Calculations on MnBaGe (P4/nmm, tetragonal) ((100) biaxial strain, ε = -3%) with PBEsol yield a magnetic moment of 0.7 μB per atom.
With r²SCAN, we obtain for Mn$_4$CdMgTe$_6$ (P3m1, trigonal) (remark: not the ground state) a magnetic moment of 1.7 μB per atom.
In experiments on PtFe (P4/mmm), the net moment is 1.7 μB/atom. With HSE06, we obtain for fct PtFe a magnetic moment of 1.8 μB per atom.
Calculations on RhCo$_4$ (I4/m, tetragonal) ((001) biaxial strain, ε = -1%) with PBEsol yield a magnetic moment of 1.5 μB per atom.
With r²SCAN, we obtain for MnPdLaGe$_2$ (I$\bar{4}$m2, tetragonal) a magnetic moment of 0.8 μB per atom.
With r2SCAN+D3(BJ), we obtain for 2H-VS$_2$ a magnetic moment of 0.3 μB per atom.
Experimentally, unstrained Au4Mn (I4/m) has a saturation moment per atom of 0.83 μB (macroscopic magnetization). Calculations on Au$_4$Mn (I4/m, tetragonal) (lattice parameters set to TiAu$_4$ values) with PBEsol yield a magnetic moment of 0.8 μB per atom.
Calculations on Ni$_3$Ba$_2$S$_5$ (Cmmm, orthorhombic) with PBEsol yield a magnetic moment of 0.1 μB per atom.